DFT results

* hexagonal Al3N2As [P63mc]: r2SCAN meta-GGA a-axis length 3.370 Å, lattice parameter c 16.86 Å
* trigonal Ta2WSe2Te4 [P3m1], Br_Se center (site 1 of 2), site fraction 1/8: r²SCAN+rVV10 a-axis length 3.554 Å, lattice parameter c 21.24 Å, average distance from the impurity site to the 3 nearest atoms 2.672 Å, atomic volume change ΔΩ/Ω_0 0.402 %
* orthorhombic CsSc2F7 [Cmmm]: r2SCAN meta-GGA a-axis length 6.513 Å, lattice parameter b 11.09 Å, lattice parameter c 4.116 Å
* trigonal Sc3HfC2Sb2 [P3m1], Lu_Sc center (site 2 of 3), site fraction 1/12: r2SCAN meta-GGA a-axis length 3.428 Å, lattice parameter c 14.10 Å, average distance from the impurity site to the 3 nearest atoms 2.372 Å, atomic volume change ΔΩ/Ω_0 0.737 %
* hexagonal Co2Al5 [P63/mmc], Pt_Co center (12-fold site), site fraction 1/8: r2SCAN meta-GGA a-axis length 7.665 Å, lattice parameter c 7.578 Å, average distance from the impurity site to the 12 nearest atoms 2.687 Å, atomic volume change ΔΩ/Ω_0 2.106 %
* rhombohedral CdGaSbSe [R3m], S_Sb center, site fraction 1/13: r2SCAN meta-GGA a-axis length 4.318 Å, lattice parameter c 21.31 Å, average distance from the impurity site to the 4 nearest atoms 2.555 Å, atomic volume change ΔΩ/Ω_0 -0.565 %
* WPt6Zn [P4/mmm]: r2SCAN meta-GGA a-axis length 3.928 Å, lattice parameter c 7.801 Å
* K4ZnSb2 [R-3m], Cu substituting for Zn, 1 in 4: r2SCAN meta-GGA a-axis length 5.969 Å, lattice parameter c 28.90 Å, average distance from the impurity site to the 2 nearest atoms 2.440 Å, atomic volume change ΔΩ/Ω_0 -0.813 %
* tetragonal In2GaN3 [P-4m2], Sn_In center (site 3 of 3), site fraction 1/16: r2SCAN meta-GGA a-axis length 3.408 Å, lattice parameter c 14.60 Å, average distance from the impurity site to the 4 nearest atoms 2.084 Å, atomic volume change ΔΩ/Ω_0 0.306 %
* Ba2NbIrO6 [Fm-3m], La substituting for Ba, 1 in 6: r2SCAN meta-GGA a-axis length 8.133 Å, average distance from the impurity site to the 12 nearest atoms 2.818 Å, atomic volume change ΔΩ/Ω_0 0.332 %
* tetragonal RuPt4Cu2Al [P4/mmm]: r2SCAN meta-GGA a-axis length 3.876 Å, lattice parameter c 7.428 Å
* monoclinic La8Ag2Al [C2/m]: r2SCAN meta-GGA a-axis length 18.96 Å, lattice parameter b 5.292 Å, lattice parameter c 7.533 Å, ρ 6.385 g/cm^3, ⟨d_NN⟩ 3.101 Å, β angle of the conventional unit cell 111.3 deg
* rhombohedral LaYBi2 [R-3m]: r2SCAN meta-GGA a-axis length 4.596 Å, lattice parameter c 22.45 Å, ρ 7.834 g/cm^3, ⟨d_NN⟩ 3.220 Å, closest atom–atom distance 3.193 Å
* AuCuSn2 [P-3m1]: r2SCAN meta-GGA a-axis length 4.251 Å, lattice parameter c 15.91 Å
* TlSe-type InGaSe2 [I4/mcm]: r2SCAN meta-GGA a-axis length 8.119 Å, lattice parameter c 6.331 Å, ρ 5.451 g/cm^3, ⟨d_NN⟩ 2.617 Å, mean separation ⟨d⟩ between selenium and its 2 closest neighbors 2.434 Å; vs expt.: a = 8.051, c = 6.317 Å (X-ray diffraction)
* tetragonal In6GaBi [P4/mmm], Cd_In center (next to 4 Ga and 8 In), site fraction 1/24: DFT (PBEsol) (remark: doubtful: the k-mesh, or the interpolation on it, may be too coarse) a-axis length 4.855 Å, lattice parameter c 8.610 Å